Simulation summary

WAl$_2$ (100) surface [No. 65], 7.3 Å thick by optB88-vdW -> vacuum work function 4.34 eV
HfTe$_3$ [No. 11], nanosheet, 1 layer thick by PBEsol -> vacuum work function 4.72 eV
Sn2SeTe [C2/m], (100) surface, 14.2 Å film by LDA (remark: doubtful) -> vacuum work function 4.26 eV
1T-CrTe$_2$, nanosheet, thickness of 4 layers by vdW-DF -> vacuum work function 5.25 eV
CoNiGeSi (010) surface [No. 31], 10.6 Å thick by PW91 -> vacuum work function 4.74 eV
MoP (11-20) surface [No. 187], 9.7 Å thick by PBE -> vacuum work function 4.59 eV
FeNiB, (010) surface slab, ~8 Å thick ({100} of the parent tetragonal lattice), outermost Fe replaced by Mn by PBE -> vacuum work function 3.22 eV
PdSe2 [Pa-3], (010) surface, 6.3 Å film by PBE -> vacuum work function 5.11 eV; vs experiment: PdSe2 (puckered pentagonal layered, Pbca): work function = 4.88 eV (film, 20 layers, Kelvin probe force microscopy)
Ga$_4$AlAs$_5$ (100) surface [No. 82], 4.5 Å thick by PBEsol -> vacuum work function 4.71 eV
C [R-3m], sheet, 2 layers by rVV10 -> vacuum work function 4.30 eV; vs experiment: C (P63/mmc): work function = 4.8 eV (film, 7 layers, Kelvin probe force microscopy in ultra-high vacuum)
ZrSnSe$_4$ [No. 10], nanosheet, 1 layer thick by optB88-vdW -> vacuum work function 6.22 eV
ZrPtS$_2$Se$_2$, point defect $\mathrm{I_{S}}$ (next to 1 Pt and 2 Zr) in a sheet, 12.5% I substitution by PBE (remark: doubtful) -> vacuum work function 5.34 eV
Sc2CO [R-3m], (10-10) surface, 4.6 Å film by LDA -> vacuum work function 4.01 eV
AuIn4 [C2/m], (100) surface, 6.0 Å film by AM05 -> vacuum work function 3.79 eV
MoReS$_2$Se$_2$ [No. 8], nanosheet, 1 layer thick by PBEsol (remark: doubtful) -> vacuum work function 4.24 eV
oP10-FeB$_4$ (010) surface, 5.3 Å thick by PBE (remark: doubtful) -> vacuum work function 5.86 eV
TiSTe [No. 156], nanosheet, thickness of 2 layers by PBE (remark: doubtful) -> vacuum work function 5.31 eV
VAu$_4$ (110) surface [No. 87], 13.8 Å thick by rSCAN -> vacuum work function 4.94 eV
WTe2 [Pmn21], sheet, 2 layers by PBE -> vacuum work function 4.35 eV; vs experiment: WTe2 (Pmn21): work function = 4.9 eV ((001) face, laser ARPES)
orthorhombic PtSi (010) surface, 5.4 Å thick by PBEsol -> vacuum work function 4.86 eV; vs experiment: PtSi (Pnma): work function = 5.4 eV (approximate mid-value of reported values)
NbCu (11-20) surface [No. 194], 6.0 Å thick by PBEsol -> vacuum work function 4.02 eV
Li2AuP [P63/mmc], (0001) surface, 11.7 Å film by PBE -> vacuum work function 1.86 eV
Si$_2$CGe (11-20) surface [No. 156], 5.1 Å thick by PBEsol -> vacuum work function 4.98 eV
PtPdSi [I-4m2], (100) surface, 6.1 Å film by PBE -> vacuum work function 4.91 eV
TiGeSi (110) surface [No. 22], 6.4 Å thick by PBEsol -> vacuum work function 4.65 eV
Co$_2$GaAs, (001) surface slab, ≈9-Å-thick layer with the outermost Co substituted by Pt, indices in the ordered crystal's lattice basis by SCAN (remark: doubtful) -> vacuum work function 4.98 eV
In$_2$GaTe$_2$Se (11-20) surface [No. 156], 4.2 Å thick by PBEsol -> vacuum work function 4.64 eV
FeSb (11-20) surface [No. 194], 8.0 Å thick by PBE -> vacuum work function 4.46 eV
LiBC5, (010) film, about 12 Å thick ({10-10} on the underlying hexagonal axes), with Ge for the outermost C by LDA -> vacuum work function 3.75 eV
YAl2N3 [P-3m1], (10-10) surface, 5.4 Å film by r2SCAN -> vacuum work function 4.38 eV
D022 NbPd$_3$ (100) surface, 7.9 Å thick by PBE -> vacuum work function 4.66 eV
PbGeSi$_6$C$_6$Sn$_2$ [No. 6], nanosheet, thickness of 2 layers by LDA (remark: doubtful) -> vacuum work function 4.04 eV